According to DFT (PBEsol), a (001)-oriented film of Nb (around 12 Å in thickness) has a calculated energy band gap of 0.00 eV. At the DFT (PBEsol) level, Ag3AuHg4Te4I4 (space group Pm) shows an electron effective mass m* of 0.22 m₀. At the r2SCAN meta-GGA level, monoclinic ordered Ga1.5Al0.5NP(010) surface (space group Cm) (3.5 Å thin film) shows a CBM depth below vacuum of 3.15 eV. According to r2SCAN meta-GGA, trigonal HfW5N6 (space group P-31m) has a N(E) within ~0.4 eV of EF of 0.417 states/eV per atom. At the DFT (PBEsol) level, the (10-10) surface of Nb2AlC MAX phase (space group P63/mmc) (5.4 Å film) (remark: doubtful) shows a N(E) within ~0.2 eV of EF of 0.549 states/eV per atom. According to optB86b-vdW, monoclinic SiGe2N4(010) surface (space group P21/m) (7.6 Å thin film) has a calculated energy band gap of 0.93 eV. At the DFT-LDA level, trigonal BeZn2S3(11-20) surface (space group P3m1) (7.3 Å thin film) (remark: doubtful: it includes the strain energy of another functional's geometry) shows a surface energy γ of 0.62 J m-2. According to DFT (PBE), rhombohedral ordered InP0.2As0.4Sb0.4(11-20) surface (space group R3m) (6.7 Å thin film) has an ionization potential (IP) of 4.85 eV. According to DFT (PBEsol), tetragonal Ba2TiNbO6 (space group P4/mmm) has a unit cell dimension a of 5.695 Å, a cell length c of 4.041 Å, a ρ of 6.479 g cm⁻³, an average nearest-neighbor distance of 2.181 Å and a mean bond length at the Ba site for 12-fold coordination of 2.851 Å. According to DFT (PBEsol), HfSiO4 (space group P2/c) has a mean bond length at the Si site for 6-fold coordination of 1.826 Å. At the DFT (PBE) level, zinc-blende GaN (space group F-43m) shows a V/N of 11.8 Å³ per atom. When GaN (P63mc) is measured, the volume is 11.52 Å³/atom (diffraction). According to r2SCAN meta-GGA, rhombohedral ordered SnSi1.5Ge1.5C(11-20) surface (space group R3m) (7.4 Å thin film) has a N(E) within ~0.2 eV of EF of 0.254 states/eV per atom. According to r2SCAN+rVV10, a sheet of SnO (space group Pmn21) (1 layer) has a CBM depth below vacuum of 2.80 eV. In the lab, SnO (P4/nmm) shows an electron affinity of 3.8 eV (printed film about 4 nm thick, UPS). At the DFT (PBEsol) level, the (001) surface of Ta3N5 (space group Cmcm) (5.1 Å film) shows an ionization potential (IP) of 5.21 eV. In experiments on Ta3N5 (orthorhombic, Cmcm), the ionisation energy is 6.2 eV (nanostructure, UPS). According to DFT-LDA, demicheleite-(I) (BiSI) (remark: doubtful) has a directionally averaged hole effective mass (harmonic mean) of 0.544 m₀. At the DFT (PBE) level, Pd4Ni2Si3 (space group Amm2) (remark: doubtful: it includes the strain energy of another functional's geometry) shows a ΔHf of -0.59 eV atom⁻¹.